- fluorite-type lanthanum dihydride [Fm-3m, No. 225]: DFT (PBE) density of states within about 0.2 eV of the Fermi level 0.315 states/eV per atom, mean Fermi velocity 5.157 10⁵ m/s
- ZnCoTe$_{2}$ [P-3m1, No. 164], uniaxial [11-20] strain of +1.5%: rSCAN density of states within about 0.2 eV of the Fermi level 0.718 states/eV per atom, mean Fermi velocity 4.180 10⁵ m/s
- VN [P63/mmc], -3% biaxial strain in the (0001) plane: DFT (PBEsol) density of states within about 0.2 eV of the Fermi level 0.320 states/eV per atom, mean Fermi velocity 3.381 10⁵ m/s, energy relative to the unstrained cell 35.52 meV/atom, mean in-plane stress, positive in tension -23.94 GPa
- PtW$_{2}$ [Fm-3m, No. 225]: DFT (PBEsol) density of states within about 0.2 eV of the Fermi level 1.147 states/eV per atom, mean Fermi velocity 4.536 10⁵ m/s
- Heusler Co$_{2}$FeSi: PW91 (remark: doubtful) density of states within about 0.2 eV of the Fermi level 0.982 states/eV per atom, spin polarisation near the Fermi level -60.95 %
- rock-salt HfN [Fm-3m]: AM05 density of states within about 0.2 eV of the Fermi level 0.298 states/eV per atom, mean Fermi velocity 11.09 10⁵ m/s
- TiYO$_{3}$ [P6$_{3}$/mmc, No. 194]: vdW-DF2 density of states within about 0.2 eV of the Fermi level 0.531 states/eV per atom, spin polarisation near the Fermi level 51.06 %, largest spin moment on one atom 0.199 μB [experiment: TiYO3 (Pnma): ordered moment = 0.753 μB (for Ti, the component along the 7.6 Å axis, at 2 K, by neutron diffraction, on a powder)]
- hcp cobalt [P6$_{3}$/mmc, No. 194]: DFT (PBEsol) density of states within about 0.2 eV of the Fermi level 0.829 states/eV per atom, spin polarisation near the Fermi level -63.33 %, largest spin moment on one atom 1.655 μB [experiment: ordered moment = 1.71 μB (powder, for Co)]
- NbGe$_{2}$Sb [R3m, No. 160]: DFT (PBEsol) density of states within about 0.2 eV of the Fermi level 0.572 states/eV per atom, mean Fermi velocity 3.546 10⁵ m/s
- Ni$_{6}$PtFe [P4/mmm, No. 123], -1.5% biaxial strain parallel to (001): DFT (PBEsol) density of states within about 0.2 eV of the Fermi level 1.247 states/eV per atom, spin polarisation near the Fermi level -62.17 %, largest spin moment on one atom 2.782 μB, energy relative to the unstrained cell 4.963 meV/atom, mean in-plane stress, positive in tension -4.773 GPa
- europium digermanide [P6/mmm, No. 191], +3% (0001) biaxial strain, out-of-plane dimension fixed: DFT-LDA (remark: doubtful) density of states within about 0.2 eV of the Fermi level 0.880 states/eV per atom, spin polarisation near the Fermi level 54.85 %
- TaTe2 [P63/mmc]: r2SCAN meta-GGA density of states within about 0.2 eV of the Fermi level 0.870 states/eV per atom
- PbInSi [P6$_{3}$/mmc, No. 194], at a pressure of 0.5 GPa: DFT-LDA density of states within about 0.2 eV of the Fermi level 0.398 states/eV per atom
- GaB2AsSb2 [P3m1]: MS2 density of states within about 0.2 eV of the Fermi level 0.159 states/eV per atom
- Cr [Im-3m]: DFT (PBEsol) density of states within about 0.2 eV of the Fermi level 0.687 states/eV per atom, mean Fermi velocity 5.375 10⁵ m/s, Drude plasma energy (mean over directions) 7.286 eV, resistivity times mean free path, ρλ (mean over directions) 5.773 10⁻¹⁶ Ω m²
- TlCuO$_{2}$ [R-3m, No. 166], at the lattice parameters of NaTlO$_{2}$: DFT (PBEsol) density of states within about 0.2 eV of the Fermi level 0.760 states/eV per atom, mean Fermi velocity 2.653 10⁵ m/s
- Ba2Ti2Se3Te3 [P-6m2], at 2 GPa: DFT (PBEsol) density of states within about 0.2 eV of the Fermi level 0.419 states/eV per atom
- Ni$_{3}$Pt$_{3}$Mn$_{2}$ [P4mm, No. 99]: DFT-LDA density of states within about 0.2 eV of the Fermi level 1.142 states/eV per atom, spin polarisation near the Fermi level 24.18 %, largest spin moment on one atom 3.305 μB
- antiperovskite SnCo$_{3}$C, -2.4% biaxial strain parallel to (001): WC density of states within about 0.2 eV of the Fermi level 0.847 states/eV per atom, spin polarisation near the Fermi level 1.64 %, largest spin moment on one atom 0.550 μB, energy relative to the unstrained cell 17.84 meV/atom, mean in-plane stress, positive in tension -10.81 GPa
- Pb$_{2}$Ir$_{3}$La [P6/mmm, No. 191]: optB86b-vdW density of states within about 0.2 eV of the Fermi level 0.549 states/eV per atom
- In$_{2}$Ga$_{2}$SbBi$_{3}$ [Pm, No. 6], -1.2% biaxial strain parallel to (001): WC (remark: doubtful) density of states within about 0.2 eV of the Fermi level 0.310 states/eV per atom
- MoReSe4 [P-6m2]: PBE+SOC density of states within about 0.2 eV of the Fermi level 0.564 states/eV per atom
- Ge$_{2}$Si$_{3}$C$_{3}$Sn$_{2}$ [P3m1, No. 156]: RPBE density of states within about 0.2 eV of the Fermi level 0.104 states/eV per atom
- Ta2NbMoP4 [P3m1]: LDA (VWN) density of states within about 0.2 eV of the Fermi level 0.315 states/eV per atom